Calculated properties

- CdMg2As2 (Fdd2): r2SCAN+rVV10 heat of formation -0.52 eV atom⁻¹
- Ta2Re4B3 (Ima2): r2SCAN+rVV10 heat of formation -0.40 eV atom⁻¹
- Nb4Ti5Al2Li4O25 (P1): r²SCAN heat of formation -2.97 eV atom⁻¹
- TlAlGeSiO6 (I41/a): r²SCAN heat of formation -2.42 eV atom⁻¹
- Nb12Zr2Sc (I4/mmm): r²SCAN heat of formation 0.03 eV atom⁻¹
- LaTl3S3 (R-3): r2SCAN+rVV10 heat of formation -1.14 eV atom⁻¹
- chrysoberyl (Al2BeO4): r²SCAN heat of formation -3.23 eV atom⁻¹ [lab value: formation enthalpy = -2301 kJ/mol, or -3.407 eV/atom (298 K, Kubaschewski's thermochemical tables)]
- CdAsP (P4122): r²SCAN heat of formation -0.16 eV atom⁻¹